Computed values

Calculations on the (010) surface of Ca5ZnO6 (C2/m) (10.0 Å film) with LDA yield a calculated direct gap Eg,dir of 2.162 eV.
With N12, we obtain for Fr4OCl2 (I4/mmm) a calculated direct gap Eg,dir of 0.451 eV.
With LDA, we obtain for the (010) surface of Mg2Zn2Se3Te (Cm) (8.3 Å film) a calculated direct gap Eg,dir of 2.068 eV.
With r2SCAN, we obtain for the (100) surface of Rb2AsOF5 (I4mm) (11.8 Å film) a calculated direct gap Eg,dir of 4.107 eV.
With HSE12, we obtain for a nanosheet of YAsS4 (P-1) (2 layers) a calculated direct gap Eg,dir of 3.049 eV.
Calculations on the (010) surface of SrMgH4 (Cmc21) (6.6 Å film) with sX-LDA yield a calculated direct gap Eg,dir of 3.862 eV.
With HSE06, we obtain for LuBiO4 (C2/c) a calculated direct gap Eg,dir of 2.344 eV.
Calculations on Ge5Si (P21/m) with PBEsol yield a calculated direct gap Eg,dir of 0.402 eV.
Calculations on the (010) surface of FeSeS (P21/c) (13.8 Å film) with HISS yield a calculated direct gap Eg,dir of 3.086 eV.
With HSE12, we obtain for a sheet of ZrSe2 (P63mc) (4 layers) a calculated direct gap Eg,dir of 2.068 eV and a hole conductivity effective mass (directional harmonic mean) of 0.201 m₀. When bulk ZrSe2 (P-3m1) is measured, the smallest direct gap is 1.61 eV.
With HSE06, we obtain for InAl3As3Sb (Cm) a calculated direct gap Eg,dir of 1.497 eV.
With HSE06, we obtain for the (110) surface of Fr5Br2I3 (C2/m) (5.1 Å film) a calculated direct gap Eg,dir of 4.172 eV.
Calculations on the (010) surface of LiPoO2Br (P21/m) (8.2 Å film) with HSE06 yield a calculated direct gap Eg,dir of 3.868 eV.
With OFR2, we obtain for Zr2TiS3Se3 (Cm) a calculated direct gap Eg,dir of 0.446 eV.
With LDA, we obtain for the (100) surface of In3Ga2P5 (I-4m2) (4.0 Å film) a calculated direct gap Eg,dir of 1.338 eV.
With HSE06, we obtain for the (11-20) surface of CaSnTeO6 (P312) (5.3 Å film) a calculated direct gap Eg,dir of 3.351 eV.
Calculations on the (11-20) surface of InAu2SbBi2 (R3m) (4.7 Å film) with HSE06 yield a calculated direct gap Eg,dir of 0.324 eV.
Calculations on the (11-20) surface of KCaBiI6 (P312) (11.8 Å film) with PBEsol yield a calculated direct gap Eg,dir of 1.958 eV.
Calculations on the (110) surface of wolframite-type scandium niobate (P2/c) (7.3 Å film) with HSE06 yield a calculated direct gap Eg,dir of 4.612 eV. As measured, ScNbO4 (P2/c) has an optical gap of 4.8 eV (from a fit with excitons, not a Tauc plot, at room temperature, by diffuse reflectance, on a powder).
Calculations on Sn2Si5 (C2/m) with HISS yield a calculated direct gap Eg,dir of 0.986 eV.
With HISS, we obtain for CsMgBr3 (P63/mmc) a calculated direct gap Eg,dir of 5.901 eV.
Calculations on the (001) surface of In2HfCl2Br4 (C2/m) (11.9 Å film) with HISS yield a calculated direct gap Eg,dir of 4.282 eV.
With BEEF-vdW, we obtain for the (11-20) surface of CsLaTe2 (R-3m) (14.1 Å film) a calculated direct gap Eg,dir of 1.616 eV.
With HISS, we obtain for Ag2SnTiS4 (Pmn21) a calculated direct gap Eg,dir of 2.111 eV and a hole conductivity effective mass (directional harmonic mean) of 0.915 m₀.